Relaxed structures from a DFT study of interstitial Ar in RuSi (P213)

They can include metastable forms and reference structures, such as a clean host or a free molecule. Learned potentials proposed many of the starting structures, and made any amorphous part.

A periodic cell (ArRu36Si36), relaxed in r2SCAN with forces of up to 0.11 eV/Å left:
73
Lattice="0 -4.7051 -9.4102 -9.4102 0 4.7051 -4.7051 9.4102 0" pbc="T T T"
Ru -5.262 2.85 -7.57
Si -2.826 -2.784 -7.465
Si -5.023 -4.363 -6.739
Si -5.157 0.396 -6.653
Ru -7.557 -0.377 -6.599
Ru -2.916 -0.536 -6.461
Ru -7.582 4.109 -6.503
Si -5.161 5.031 -6.54
Ru -6.148 -2.992 -5.401
Ru -11.161 1.815 -5.261
Ru -1.785 -2.929 -5.241
Ru -6.465 1.83 -5.213
Si -4.265 2.742 -5.073
Si -8.959 2.794 -5.069
Si -4.143 -1.949 -5.022
Ar -8.222 -2.463 -4.935
Si -1.924 -0.429 -4.253
Si -6.579 -0.345 -4.292
Si -6.59 4.246 -4.276
Si -11.298 4.321 -4.283
Ru -4.158 0.526 -4.133
Ru -8.837 0.581 -4.121
Ru -8.768 5.206 -4.114
Ru -4.116 5.228 -4.082
Si -11.468 -0.19 -3.991
Ru -13.713 5.123 -4.025
Ru -5.323 -1.883 -2.903
Ru -10.08 -1.803 -2.899
Ru -9.974 2.902 -2.875
Ru -5.196 2.89 -2.864
Ru -5.231 7.576 -2.919
Si -7.42 1.934 -2.765
Si -2.763 1.896 -2.784
Si -7.428 6.587 -2.766
Si -12.193 1.968 -2.713
Si -7.492 -2.925 -2.522
Ru -2.912 -0.627 -1.853
Si -5.123 0.33 -1.933
Si -9.802 0.398 -1.895
Si -9.778 5.096 -1.909
Si -5.066 5.091 -1.882
Ru -7.636 -0.624 -1.792
Ru -7.549 4.108 -1.786
Ru -12.311 4.127 -1.733
Ru -2.81 4.13 -1.706
Ru -6.48 1.739 -0.584
Ru -1.849 1.65 -0.584
Ru -6.474 6.493 -0.562
Ru -11.193 1.765 -0.521
Si -4.247 2.682 -0.47
Ru -11.203 6.465 -0.47
Si -8.997 7.464 -0.456
Si -8.997 -1.973 -0.393
Si -8.971 2.744 -0.448
Si -4.3 7.507 -0.404
Si -6.64 -0.451 0.408
Si -11.327 4.255 0.446
Si -6.604 4.314 0.421
Ru -8.836 5.276 0.441
Si -6.668 8.868 0.401
Ru -4.127 0.461 0.513
Ru -8.811 0.555 0.582
Ru -4.157 5.327 0.569
Ru -5.155 2.929 1.665
Si -7.333 1.999 1.812
Ru -9.936 2.897 1.774
Ru -9.933 7.589 1.779
Si -7.437 6.594 1.933
Si -12.176 6.663 1.966
Si -9.748 5.343 2.572
Si -9.832 0.334 2.762
Ru -12.298 8.832 2.934
Si -9.999 3.567 4.008

A periodic cell (ArRu36Si36, atomic moments summing to 2.1 μB), relaxed in r2SCAN with forces of up to 0.10 eV/Å left:
73
Lattice="0 -4.7051 -9.4102 -9.4102 0 4.7051 -4.7051 9.4102 0" pbc="T T T"
Ru -5.253 2.865 -7.569
Si -2.809 -2.778 -7.461
Si -5.02 -4.352 -6.731
Ru -7.498 -0.407 -6.604
Si -5.143 0.406 -6.646
Ru -2.914 -0.524 -6.459
Ru -7.572 4.129 -6.507
Si -5.144 5.057 -6.546
Ru -6.147 -2.942 -5.417
Ru -11.164 1.845 -5.253
Ru -1.782 -2.911 -5.235
Ru -6.455 1.843 -5.214
Si -8.952 2.812 -5.075
Si -4.257 2.756 -5.073
Ar -8.241 -2.455 -4.955
Si -4.125 -1.938 -5.016
Si -1.912 -0.411 -4.255
Si -6.578 -0.327 -4.279
Si -11.281 4.335 -4.292
Si -6.583 4.264 -4.277
Ru -4.147 0.539 -4.128
Ru -8.839 0.598 -4.147
Ru -8.772 5.216 -4.118
Ru -4.113 5.255 -4.092
Si -11.468 -0.162 -3.982
Ru -13.671 5.116 -4.033
Ru -5.317 -1.875 -2.91
Ru -10.084 -1.783 -2.899
Ru -9.964 2.911 -2.874
Ru -5.198 2.901 -2.866
Ru -5.231 7.588 -2.911
Si -7.421 1.944 -2.768
Si -2.765 1.926 -2.788
Si -7.431 6.601 -2.766
Si -12.191 1.987 -2.713
Si -7.492 -2.907 -2.523
Si -5.126 0.34 -1.934
Si -9.789 0.411 -1.903
Si -9.779 5.105 -1.91
Si -5.064 5.108 -1.894
Ru -7.614 -0.607 -1.799
Ru -2.914 -0.622 -1.841
Ru -7.554 4.124 -1.785
Ru -12.297 4.141 -1.722
Ru -2.81 4.165 -1.697
Ru -1.863 1.649 -0.599
Ru -6.479 1.761 -0.581
Ru -6.468 6.504 -0.567
Ru -11.185 1.776 -0.528
Si -4.246 2.7 -0.482
Ru -11.184 6.476 -0.472
Si -8.991 -1.949 -0.395
Si -8.967 2.755 -0.437
Si -8.988 7.467 -0.448
Si -4.289 7.519 -0.401
Si -6.637 -0.437 0.403
Si -6.587 4.315 0.406
Si -6.661 8.884 0.406
Ru -4.128 0.485 0.513
Si -11.326 4.277 0.456
Ru -8.81 5.287 0.471
Ru -8.814 0.559 0.589
Ru -4.158 5.334 0.572
Ru -5.15 2.924 1.665
Si -7.332 2 1.797
Ru -9.938 2.93 1.781
Ru -9.931 7.602 1.783
Si -7.418 6.61 1.941
Si -12.167 6.665 1.971
Si -9.715 5.348 2.61
Si -9.83 0.339 2.771
Ru -12.283 8.849 2.925
Si -10.026 3.564 4.026

A periodic cell (ArRu36Si36, charge +2), relaxed in r2SCAN:
73
Lattice="0 -4.7051 -9.4102 -9.4102 0 4.7051 -4.7051 9.4102 0" pbc="T T T"
Ru -5.205 2.965 -7.683
Si -2.734 -2.727 -7.486
Si -5.121 -4.134 -6.869
Si -5.108 0.45 -6.645
Si -5.109 5.167 -6.635
Ru -2.915 -0.553 -6.466
Ru -7.579 -0.446 -6.546
Ru -7.627 4.228 -6.525
Ru -6.657 -2.728 -5.403
Ru -1.739 -2.875 -5.276
Ru -6.463 1.864 -5.299
Ru -11.17 1.799 -5.233
Si -4.254 -1.994 -5.108
Si -9.025 -1.789 -5.139
Si -8.91 2.73 -5.11
Si -4.249 2.788 -5.107
Si -6.448 4.284 -4.383
Ar -10.63 4.876 -4.433
Si -11.324 -0.4 -4.308
Si -6.589 -0.364 -4.321
Si -1.958 -0.409 -4.266
Ru -8.773 0.567 -4.158
Ru -4.115 5.295 -4.153
Ru -8.917 -3.991 -4.131
Ru -4.147 0.583 -4.141
Si -12.378 3.498 -3.991
Ru -8.508 5.225 -3.99
Ru -5.241 -1.777 -2.936
Ru -9.972 -1.709 -2.888
Ru -5.236 2.909 -2.906
Ru -5.262 7.617 -2.944
Si -7.5 -2.658 -2.769
Si -2.762 1.988 -2.773
Ru -9.853 2.8 -2.788
Si -7.445 1.972 -2.741
Si -7.439 6.736 -2.707
Si -12.059 1.715 -2.59
Si -5.108 0.422 -1.951
Si -5.14 5.091 -1.956
Si -9.745 0.466 -1.904
Ru -7.564 -0.509 -1.793
Ru -2.874 -0.497 -1.793
Ru -12.286 4.153 -1.76
Ru -2.889 4.201 -1.801
Si -9.72 5.079 -1.787
Ru -7.544 4.144 -1.668
Si -4.437 7.285 -0.707
Ru -1.785 1.87 -0.573
Ru -11.187 6.526 -0.58
Ru -11.189 1.779 -0.463
Ru -6.452 1.803 -0.548
Ru -6.549 6.507 -0.539
Si -8.963 -1.897 -0.431
Si -8.967 2.764 -0.392
Si -4.268 2.821 -0.433
Si -8.999 7.534 -0.415
Si -6.645 -0.383 0.407
Si -6.606 9.062 0.401
Ru -4.086 0.61 0.49
Si -11.317 4.334 0.454
Si -6.64 4.338 0.485
Ru -8.839 0.571 0.561
Ru -8.872 5.339 0.586
Ru -4.116 5.284 0.563
Si -7.497 2.05 1.828
Ru -9.942 2.949 1.802
Ru -5.226 2.95 1.772
Ru -9.989 7.703 1.804
Si -12.145 6.665 1.934
Si -7.459 6.732 1.91
Si -9.854 0.458 2.748
Si -9.805 5.161 2.765
Ru -12.408 8.858 2.925

A periodic cell (ArRu36Si36, charge -2), relaxed in r2SCAN with forces of up to 0.13 eV/Å left:
73
Lattice="0 -4.7051 -9.4102 -9.4102 0 4.7051 -4.7051 9.4102 0" pbc="T T T"
Ru -5.26 2.857 -7.581
Si -2.83 -2.784 -7.482
Si -5.017 -4.379 -6.744
Si -5.162 0.398 -6.655
Ru -7.508 -0.386 -6.615
Ru -2.925 -0.524 -6.453
Ru -7.573 4.109 -6.516
Si -5.153 5.052 -6.55
Ru -6.147 -3.027 -5.405
Ru -1.801 -2.919 -5.246
Ru -11.166 1.845 -5.248
Ru -6.456 1.847 -5.212
Si -4.261 2.749 -5.065
Si -8.953 2.802 -5.068
Ar -8.232 -2.45 -4.962
Si -4.147 -1.971 -5.048
Si -1.925 -0.424 -4.252
Si -6.586 -0.329 -4.283
Si -6.577 4.247 -4.284
Si -11.302 4.306 -4.29
Ru -4.159 0.528 -4.127
Ru -8.855 0.588 -4.135
Ru -8.761 5.186 -4.115
Ru -4.127 5.251 -4.101
Si -11.458 -0.137 -3.965
Ru -13.673 5.116 -4.031
Ru -5.318 -1.899 -2.93
Ru -10.112 -1.791 -2.896
Ru -9.972 2.905 -2.864
Ru -5.197 2.884 -2.858
Ru -5.241 7.571 -2.919
Si -7.417 1.925 -2.762
Si -2.781 1.923 -2.792
Si -7.438 6.582 -2.769
Si -12.205 1.983 -2.701
Si -7.486 -2.922 -2.535
Ru -2.927 -0.65 -1.852
Si -5.144 0.317 -1.934
Si -9.786 0.392 -1.887
Si -9.776 5.094 -1.905
Si -5.066 5.096 -1.894
Ru -7.598 -0.613 -1.805
Ru -7.555 4.102 -1.782
Ru -12.307 4.132 -1.712
Ru -2.809 4.167 -1.68
Ru -1.889 1.624 -0.614
Ru -6.479 1.761 -0.566
Ru -6.476 6.485 -0.565
Ru -11.192 1.764 -0.526
Si -4.235 2.67 -0.481
Ru -11.192 6.469 -0.48
Si -8.997 7.449 -0.452
Si -9.007 -1.952 -0.412
Si -8.972 2.742 -0.426
Si -4.299 7.512 -0.406
Si -6.641 -0.45 0.403
Si -6.592 4.298 0.422
Si -6.665 8.869 0.396
Ru -4.14 0.436 0.505
Si -11.335 4.279 0.465
Ru -8.829 5.268 0.459
Ru -8.822 0.544 0.593
Ru -4.16 5.334 0.575
Ru -5.121 2.915 1.669
Si -7.311 1.982 1.803
Ru -9.955 2.927 1.787
Ru -9.936 7.574 1.786
Si -7.424 6.588 1.934
Si -12.172 6.643 1.971
Si -9.712 5.328 2.625
Si -9.836 0.328 2.77
Ru -12.306 8.826 2.916
Si -10.057 3.537 4.042

A periodic cell (ArRu36Si36, charge -1, atomic moments summing to 1 μB), relaxed in r2SCAN:
73
Lattice="0 -4.7051 -9.4102 -9.4102 0 4.7051 -4.7051 9.4102 0" pbc="T T T"
Ru -5.263 2.853 -7.572
Si -2.826 -2.783 -7.474
Si -5.018 -4.371 -6.74
Si -5.159 0.398 -6.653
Ru -7.539 -0.381 -6.606
Ru -2.919 -0.529 -6.458
Ru -7.577 4.109 -6.506
Si -5.156 5.042 -6.545
Ru -6.143 -3.009 -5.401
Ru -11.164 1.829 -5.252
Ru -1.792 -2.924 -5.244
Ru -6.462 1.834 -5.211
Si -4.263 2.743 -5.072
Si -8.956 2.796 -5.068
Ar -8.229 -2.476 -4.968
Si -4.143 -1.957 -5.031
Si -1.923 -0.426 -4.254
Si -6.587 -0.345 -4.291
Si -6.582 4.248 -4.279
Si -11.298 4.312 -4.287
Ru -4.158 0.525 -4.131
Ru -8.844 0.583 -4.125
Ru -8.764 5.198 -4.114
Ru -4.121 5.241 -4.091
Si -11.47 -0.172 -3.983
Ru -13.696 5.112 -4.029
Ru -5.324 -1.891 -2.915
Ru -10.092 -1.795 -2.897
Ru -9.972 2.904 -2.869
Ru -5.195 2.887 -2.863
Ru -5.237 7.573 -2.92
Si -7.417 1.929 -2.762
Si -2.774 1.912 -2.789
Si -7.433 6.585 -2.768
Si -12.197 1.977 -2.71
Si -7.498 -2.918 -2.529
Ru -2.921 -0.639 -1.853
Si -5.134 0.323 -1.934
Si -9.795 0.394 -1.891
Si -9.778 5.096 -1.908
Si -5.067 5.094 -1.888
Ru -7.615 -0.617 -1.794
Ru -7.551 4.106 -1.784
Ru -12.308 4.132 -1.722
Ru -2.811 4.153 -1.694
Ru -1.87 1.641 -0.602
Ru -6.477 1.752 -0.575
Ru -6.475 6.49 -0.564
Ru -11.193 1.765 -0.523
Si -4.239 2.676 -0.474
Ru -11.198 6.468 -0.475
Si -8.997 7.457 -0.453
Si -9.001 -1.961 -0.401
Si -8.972 2.745 -0.436
Si -4.3 7.51 -0.403
Si -6.64 -0.449 0.409
Si -6.598 4.308 0.421
Ru -8.832 5.273 0.449
Si -6.664 8.871 0.397
Ru -4.131 0.448 0.511
Si -11.332 4.268 0.455
Ru -8.816 0.553 0.592
Ru -4.16 5.334 0.572
Ru -5.137 2.925 1.667
Si -7.316 1.994 1.802
Ru -9.947 2.916 1.78
Ru -9.933 7.581 1.784
Si -7.433 6.591 1.936
Si -12.173 6.652 1.97
Si -9.738 5.333 2.594
Si -9.838 0.325 2.768
Ru -12.3 8.827 2.925
Si -10.016 3.552 4.03

A periodic cell (ArRu36Si36, charge +1, atomic moments summing to 1 μB), relaxed in r2SCAN:
73
Lattice="0 -4.7051 -9.4102 -9.4102 0 4.7051 -4.7051 9.4102 0" pbc="T T T"
Ru -5.259 2.85 -7.564
Si -2.813 -2.791 -7.453
Si -5.029 -4.359 -6.729
Ru -7.526 -0.414 -6.596
Si -5.145 0.393 -6.647
Ru -2.915 -0.541 -6.464
Ru -7.581 4.116 -6.501
Si -5.155 5.035 -6.541
Ru -6.153 -2.94 -5.417
Ru -11.167 1.82 -5.26
Ru -1.782 -2.929 -5.234
Ru -6.467 1.821 -5.215
Si -4.265 2.741 -5.076
Si -8.961 2.795 -5.075
Si -4.13 -1.942 -5.008
Ar -8.239 -2.473 -4.941
Si -1.919 -0.427 -4.255
Si -6.58 -0.346 -4.282
Si -11.287 4.327 -4.291
Si -6.596 4.251 -4.273
Ru -4.154 0.526 -4.131
Ru -8.838 0.58 -4.14
Ru -8.783 5.212 -4.119
Ru -4.114 5.232 -4.084
Si -11.474 -0.193 -3.992
Ru -13.698 5.106 -4.029
Ru -5.324 -1.884 -2.899
Ru -10.074 -1.803 -2.902
Ru -9.972 2.897 -2.878
Ru -5.204 2.89 -2.87
Ru -5.235 7.576 -2.912
Si -7.428 1.936 -2.769
Si -2.762 1.898 -2.784
Si -7.434 6.59 -2.764
Si -12.193 1.968 -2.718
Si -7.499 -2.922 -2.518
Si -5.124 0.333 -1.934
Si -9.804 0.4 -1.906
Si -9.787 5.093 -1.912
Si -5.069 5.091 -1.889
Ru -7.638 -0.626 -1.797
Ru -2.915 -0.625 -1.841
Ru -7.558 4.113 -1.788
Ru -12.306 4.126 -1.733
Ru -2.814 4.133 -1.709
Ru -1.847 1.643 -0.583
Ru -6.485 1.738 -0.589
Ru -6.474 6.495 -0.566
Ru -11.191 1.765 -0.525
Si -4.257 2.693 -0.478
Ru -11.195 6.46 -0.469
Si -8.994 -1.972 -0.387
Si -8.972 2.743 -0.447
Si -8.992 7.458 -0.449
Si -4.296 7.504 -0.401
Si -6.643 -0.452 0.405
Si -11.329 4.252 0.448
Si -6.598 4.309 0.406
Si -6.671 8.868 0.409
Ru -4.129 0.483 0.516
Ru -8.819 5.275 0.463
Ru -8.816 0.55 0.58
Ru -4.161 5.317 0.567
Ru -5.17 2.918 1.662
Si -7.348 1.994 1.801
Ru -9.934 2.9 1.776
Ru -9.934 7.595 1.78
Si -7.431 6.6 1.94
Si -12.174 6.66 1.967
Si -9.738 5.34 2.587
Si -9.833 0.329 2.764
Ru -12.286 8.839 2.93
Si -10.008 3.562 4.011

A periodic cell (ArRu36Si36, charge +2), relaxed in r2SCAN:
73
Lattice="0 -4.7051 -9.4102 -9.4102 0 4.7051 -4.7051 9.4102 0" pbc="T T T"
Ru -5.206 2.899 -7.631
Si -2.752 -2.756 -7.48
Si -5.109 -4.317 -6.614
Si -5.155 0.403 -6.617
Ru -7.611 -0.574 -6.46
Ru -2.958 -0.571 -6.509
Ru -7.588 4.143 -6.479
Si -5.112 5.027 -6.47
Ru -1.822 -2.94 -5.267
Ru -6.492 1.806 -5.258
Ru -6.497 -2.939 -5.222
Ru -11.164 1.788 -5.215
Si -4.34 -1.986 -5.142
Si -8.97 2.783 -5.081
Si -4.288 2.763 -5.116
Si -9.029 -1.802 -4.993
Si -2.174 -0.705 -4.409
Si -11.342 -0.402 -4.25
Si -6.614 -0.401 -4.267
Si -6.66 4.288 -4.271
Si -11.379 4.28 -4.225
Ru -4.13 5.277 -4.163
Ru -8.812 0.588 -4.118
Ru -4.168 0.583 -4.123
Ru -8.851 5.25 -4.128
Ru -8.844 -4.006 -3.811
Si -1.207 0.72 -2.992
Ru -5.28 7.621 -3.013
Ru -5.213 -1.798 -2.901
Ru -9.954 2.897 -2.864
Ru -5.273 2.938 -2.91
Ru -9.966 -1.683 -2.824
Si -7.377 -2.706 -2.692
Si -12.16 1.911 -2.708
Si -7.456 1.963 -2.747
Si -2.993 2.123 -2.653
Si -7.481 6.652 -2.749
Si -5.126 5.146 -1.968
Si -5.119 0.412 -1.916
Si -9.753 0.474 -1.901
Si -9.8 5.108 -1.916
Ru -7.533 -0.531 -1.785
Ru -2.908 -0.501 -1.775
Ru -7.579 4.18 -1.79
Ru -2.924 4.25 -1.775
Ru -12.264 4.112 -1.712
Ru -6.43 1.842 -0.572
Ru -6.421 6.543 -0.58
Si -8.976 -1.938 -0.453
Ru -11.181 1.714 -0.481
Ru -11.145 6.493 -0.533
Ru -1.9 1.909 -0.429
Si -8.961 2.811 -0.413
Si -4.128 7.268 -0.398
Si -8.945 7.456 -0.392
Si -4.248 2.801 -0.34
Si -6.505 -0.414 0.39
Si -6.585 4.308 0.406
Ru -8.7 0.597 0.476
Si -11.305 4.314 0.45
Si -6.712 9.001 0.5
Ru -4.169 0.548 0.603
Ru -4.13 5.211 0.607
Ru -8.774 5.254 0.562
Ru -9.972 2.948 1.821
Ru -5.264 2.897 1.83
Ru -9.876 7.555 1.816
Si -7.408 1.953 1.922
Si -12.085 6.582 1.9
Si -7.427 6.645 1.94
Si -9.775 5.165 2.781
Ru -12.126 8.767 2.767
Ar -9.286 0.256 3.482

A periodic cell (ArRu36Si36, charge +1, atomic moments summing to 1 μB), relaxed in r2SCAN:
73
Lattice="0 -4.7051 -9.4102 -9.4102 0 4.7051 -4.7051 9.4102 0" pbc="T T T"
Ru -5.192 2.85 -7.6
Si -2.72 -2.746 -7.508
Ru -7.459 4.054 -6.67
Si -5.098 0.458 -6.635
Si -5.13 5.091 -6.625
Ru -2.934 -0.579 -6.461
Ru -7.65 -0.423 -6.504
Ar -9.293 5.011 -5.934
Ru -11.149 1.842 -5.296
Ru -1.809 -2.946 -5.244
Ru -6.658 -2.793 -5.172
Ru -6.479 1.796 -5.216
Si -8.967 -1.894 -5.061
Si -8.86 2.593 -5.1
Si -4.286 2.783 -5.092
Si -4.35 -1.803 -4.972
Si -11.308 -0.392 -4.314
Si -6.666 -0.405 -4.261
Si -1.931 -0.399 -4.273
Si -11.426 4.314 -4.217
Si -6.688 4.269 -4.248
Ru -8.899 -4.156 -4.108
Ru -8.86 0.518 -4.115
Ru -4.133 0.588 -4.122
Ru -4.172 5.247 -4.14
Ru -8.823 5.378 -3.811
Ru -9.99 -1.798 -2.887
Ru -9.942 2.897 -2.93
Ru -5.267 2.899 -2.869
Ru -5.231 7.609 -2.917
Si -7.482 -2.742 -2.798
Ru -5.295 -1.675 -2.812
Si -12.157 1.943 -2.774
Si -2.772 1.965 -2.754
Si -7.474 1.908 -2.714
Si -7.403 6.718 -2.7
Si -9.891 0.41 -1.927
Si -5.059 0.473 -1.903
Si -5.12 5.109 -1.927
Ru -7.7 -0.559 -1.818
Ru -2.822 -0.522 -1.793
Ru -12.314 4.146 -1.783
Ru -2.896 4.187 -1.802
Si -9.836 5.035 -1.78
Ru -7.576 4.104 -1.71
Ru -11.221 1.806 -0.559
Ru -1.743 1.86 -0.579
Ru -11.267 6.475 -0.575
Si -9.069 -1.987 -0.453
Ru -6.493 1.71 -0.49
Ru -6.457 6.498 -0.544
Si -9.004 7.487 -0.476
Si -9.019 2.767 -0.42
Si -4.277 2.815 -0.421
Si -4.261 7.456 -0.397
Si -6.909 -0.704 0.276
Si -11.386 4.298 0.423
Si -6.624 4.323 0.446
Si -6.525 9.006 0.385
Ru -4.019 0.599 0.465
Ru -8.867 5.293 0.52
Ru -8.894 0.591 0.58
Ru -4.088 5.253 0.555
Si -5.945 0.71 1.702
Ru -10.01 7.631 1.674
Ru -10.001 2.949 1.785
Ru -5.294 2.949 1.806
Si -7.401 6.581 1.887
Si -12.21 6.655 1.945
Si -7.716 2.143 2.037
Si -9.852 5.164 2.719
Si -9.846 0.411 2.787
Ru -12.342 8.9 2.93

A periodic cell (ArRu80Si80, atomic moments summing to 2.1 μB), relaxed in r2SCAN:
161
Lattice="4.7051 9.4102 9.4102 9.4102 -4.7051 9.4102 4.7051 9.4102 -9.4102" pbc="T T T"
Ru 5.077 9.818 -8.739
Ru 6.505 8.835 -6.467
Si 5.11 7.485 -5.114
Si 7.462 13.679 -4.299
Ru 5.303 5.32 -4.152
Si 7.478 8.97 -4.249
Ru 5.268 9.978 -4.14
Ru 4.155 7.648 -2.919
Ru 8.879 7.609 -2.882
Ru 8.852 12.331 -2.886
Si 6.66 6.659 -2.766
Si 6.641 11.355 -2.761
Si 4.291 5.142 -1.975
Si 8.977 5.096 -1.942
Si 9.001 9.823 -1.891
Si 8.991 14.537 -1.941
Ru 6.513 4.171 -1.804
Ru 6.503 8.86 -1.785
Ru 11.237 8.84 -1.676
Ru 3.243 1.78 -0.723
Ru 12.209 6.355 -0.603
Ru 7.605 6.498 -0.558
Ru 7.589 11.223 -0.557
Si 5.274 2.787 -0.359
Si 9.8 7.442 -0.407
Si 5.147 7.484 -0.393
Si 9.784 12.232 -0.417
Ar 1.135 2.237 -0.266
Si 12.103 4.177 0.429
Si 7.465 4.296 0.415
Si 2.822 4.395 0.401
Si 7.452 9.005 0.424
Si 7.45 13.704 0.416
Ru 9.922 5.225 0.561
Ru 5.254 5.256 0.567
Ru 5.264 9.97 0.578
Ru 9.873 10.024 0.59
Ru 9.979 14.682 0.554
Si 12.003 9.252 0.729
Ru 4.09 2.855 1.782
Ru 8.815 2.9 1.791
Ru 4.152 7.623 1.813
Ru 8.82 7.606 1.785
Ru 13.397 7.607 1.778
Ru 8.833 12.358 1.797
Ru 8.828 16.962 1.833
Si 6.62 1.933 1.95
Si 6.615 6.646 1.942
Si 6.632 11.363 1.931
Si 11.303 11.421 1.949
Si 11.358 16.048 1.944
Si 11.268 6.61 1.966
Si 1.913 1.789 2.182
Si 4.308 0.404 2.779
Si 4.248 5.068 2.764
Si 8.96 5.102 2.77
Si 8.947 9.805 2.79
Si 13.718 9.818 2.751
Si 9.007 14.555 2.772
Ru 6.458 4.14 2.906
Ru 11.18 4.136 2.909
Si 13.636 5.052 2.86
Ru 11.147 8.85 2.938
Ru 6.487 8.852 2.94
Ru 11.213 13.592 2.913
Ru 7.579 1.808 4.144
Ru 7.596 6.488 4.137
Ru 7.606 11.212 4.123
Ru 12.315 11.185 4.116
Ru 2.966 1.755 4.236
Ru 12.318 1.795 4.154
Ru 12.285 6.494 4.174
Si 9.845 12.161 4.224
Ru 12.355 15.922 4.151
Si 5.146 2.752 4.326
Si 9.782 2.799 4.264
Si 9.791 7.446 4.287
Si 5.104 7.458 4.288
Si 14.485 7.465 4.289
Si 14.521 12.158 4.274
Si 7.484 -0.405 5.113
Si 7.448 4.294 5.099
Si 12.156 4.281 5.123
Si 7.461 9.003 5.137
Si 12.177 8.988 5.119
Si 7.484 13.745 5.112
Si 12.183 13.716 5.116
Ru 9.95 0.612 5.166
Ru 9.975 9.948 5.235
Ru 14.666 9.948 5.246
Ru 5.296 0.544 5.337
Ru 5.256 5.256 5.267
Ru 9.95 5.252 5.257
Ru 5.272 9.996 5.31
Ru 14.673 14.661 5.269
Ru 8.942 12.373 6.363
Ru 8.844 -1.746 6.486
Ru 8.837 2.945 6.489
Ru 4.135 7.588 6.488
Ru 8.841 7.585 6.48
Ru 13.555 7.608 6.498
Si 6.768 11.433 6.506
Ru 13.534 12.303 6.462
Si 6.621 -2.771 6.614
Si 11.401 1.932 6.618
Si 11.348 6.622 6.64
Si 16.048 11.31 6.627
Si 11.332 11.364 6.616
Si 6.632 1.965 6.656
Si 6.63 6.633 6.658
Si 9.108 0.668 7.326
Si 9.063 9.75 7.384
Si 13.692 9.817 7.449
Ru 11.31 -0.385 7.505
Si 8.998 5.14 7.469
Si 13.708 5.128 7.475
Ru 6.491 4.165 7.615
Ru 11.194 4.151 7.602
Ru 6.495 8.817 7.649
Ru 11.219 8.823 7.612
Ru 15.891 8.852 7.616
Ru 15.86 13.486 7.603
Si 8.743 -1.13 8.732
Ru 12.325 11.196 8.829
Ru 7.592 1.84 8.852
Ru 12.371 1.868 8.862
Ru 7.635 6.496 8.853
Ru 12.33 6.487 8.852
Ru 17.02 11.183 8.855
Si 9.829 2.823 9.007
Si 5.099 7.464 9.011
Si 9.832 7.471 9.003
Si 14.522 7.471 9
Si 14.504 12.155 8.994
Si 7.478 4.305 9.819
Si 12.183 4.286 9.821
Si 12.2 8.98 9.814
Si 7.503 9.055 9.826
Ru 9.958 0.622 9.915
Ru 9.983 5.27 9.979
Ru 10.03 9.937 9.985
Ru 14.658 9.967 9.971
Ru 8.844 2.929 11.203
Ru 8.842 7.624 11.201
Ru 13.549 7.611 11.21
Si 11.363 1.943 11.341
Si 11.348 6.641 11.363
Si 16.027 11.321 11.371
Si 9.007 5.127 12.18
Si 13.701 5.117 12.198
Si 13.682 9.825 12.179
Ru 11.181 -0.63 12.317
Ru 11.2 4.135 12.333
Ru 11.196 8.838 12.349
Ru 15.905 8.857 12.315
Ru 12.312 1.769 13.54
Ru 12.321 6.486 13.569
Si 9.839 7.465 13.72
Si 14.525 7.48 13.676
Si 12.171 4.272 14.532
Si 13.654 5.028 16.895
